First-principles data

[a hybrid's calculation of manganese's light (HSE06 ΔSCF on r2SCAN+U's structure, scaled to measurement)] m-lithium zirconate: Mn⁴⁺ R-line energy = 1.85 eV
[a hybrid's calculation of manganese's light (HSE06 ΔSCF on r2SCAN+U's structure, scaled to measurement)] Al(OH)2Cl·2H2O (C2/c): Mn⁴⁺ R-line energy = 1.74 eV
[a hybrid's calculation of manganese's light (HSE06 ΔSCF on r2SCAN+U's structure, scaled to measurement)] LiCa3SbO6 (R-3c): Mn⁴⁺ R-line energy = 1.78 eV
[a hybrid's calculation of manganese's light (HSE06 ΔSCF on r2SCAN+U's structure, scaled to measurement)] Y2GaTaO7 (Imma): Mn⁴⁺ R-line energy = 1.83 eV
[a hybrid's calculation of manganese's light (HSE06 ΔSCF on r2SCAN+U's structure, scaled to measurement)] NaRa3SbO6 (R-3c), ion: Mn4+: Mn⁴⁺ R-line energy = 1.89 eV
[a hybrid's calculation of manganese's light (HSE06 ΔSCF on r2SCAN+U's structure, scaled to measurement)] KTa(BO3)2 (R-3): Mn⁴⁺ R-line energy = 1.81 eV
[a hybrid's calculation of manganese's light (HSE06 ΔSCF on r2SCAN+U's structure, scaled to measurement)] Li2MgZrO4 (P2/c): Mn⁴⁺ R-line energy = 1.85 eV
[a hybrid's calculation of manganese's light (HSE06 ΔSCF on r2SCAN+U's structure, scaled to measurement)] ilmenite-type sodium niobate (R-3): Mn⁴⁺ R-line energy = 1.79 eV
[a hybrid's calculation of manganese's light (HSE06 ΔSCF on r2SCAN+U's structure, scaled to measurement)] MgAl2O4 spinel (Fd-3m): Mn⁴⁺ R-line energy = 1.89 eV
[a hybrid's calculation of manganese's light (HSE06 ΔSCF on r2SCAN+U's structure, scaled to measurement)] LiMg3NbO6 (C2), ion: Mn4+: Mn⁴⁺ R-line energy = 1.86 eV
[a hybrid's calculation of manganese's light (HSE06 ΔSCF on r2SCAN+U's structure, scaled to measurement)] lanthanum dititanate pyrochlore: Mn⁴⁺ R-line energy = 1.90 eV
[a hybrid's calculation of manganese's light (HSE06 ΔSCF on r2SCAN+U's structure, scaled to measurement)] wolframite indium tantalate: Mn⁴⁺ R-line energy = 1.77 eV